According to r²SCAN, zinc blende gallium phosphide has a V/N of 20.2 Å³/atom. As measured, it has a volume of 20.24 Å³/atom (diffraction).
According to r2SCAN+U+rVV10, Li₄Mo₃O₈ (C2) has a V/N of 10.6 Å³/atom.
According to r2SCAN+rVV10, kotulskite (palladium monotelluride) (P6₃/mmc) has a V/N of 21.5 Å³/atom. In experiments on it, the volume is 21.17 Å³/atom (diffraction).
According to r²SCAN, Mg₂HgCdS₄ (I-42m) has a V/N of 24.0 Å³/atom.
According to r2SCAN+rVV10, PdSbAs (P2₁3) has a V/N of 20.4 Å³/atom.
According to HSEsol, tin telluride (F-43m) (spin-unpolarized) has a V/N of 44.6 Å³/atom. Measurements on SnTe (Fm-3m) find a volume of 31.11 Å³/atom (diffraction).
According to r²SCAN, Ga₄GeC₄ (P6₃mc) has a V/N of 12.3 Å³/atom.
At the r2SCANh level, Ag₄MnIr₃(SO₄)₈ (P-1) shows a V/N of 12.6 Å³/atom.
According to r²SCAN, Co₃Ge₄ (C2/m) has a V/N of 14.0 Å³/atom.
At the r²SCAN level, GeSi₂O₆ (C2/c) shows a V/N of 10.8 Å³/atom.
According to r2SCAN+U, Ba₇FeTi₂₀O₃₆ (Cm) has a V/N of 12.5 Å³/atom.
According to r2SCAN+rVV10, SrGdCuSe₃ (Pnma) has a V/N of 24.5 Å³/atom.
At the r2SCAN+rVV10 level, Y₂TeSe₂ (Pnma) shows a V/N of 26.4 Å³/atom.
At the r²SCAN level, Pd₂CuSn (Pmma) shows a V/N of 15.4 Å³/atom.
At the r²SCAN level, ThMnAl (Imma) shows a V/N of 20.9 Å³/atom.
At the r2SCAN+rVV10 level, VOBr (Pmmn) shows a V/N of 17.9 Å³/atom. Experimentally, VOBr (Pmmn) has a volume of 17.92 Å³/atom (diffraction).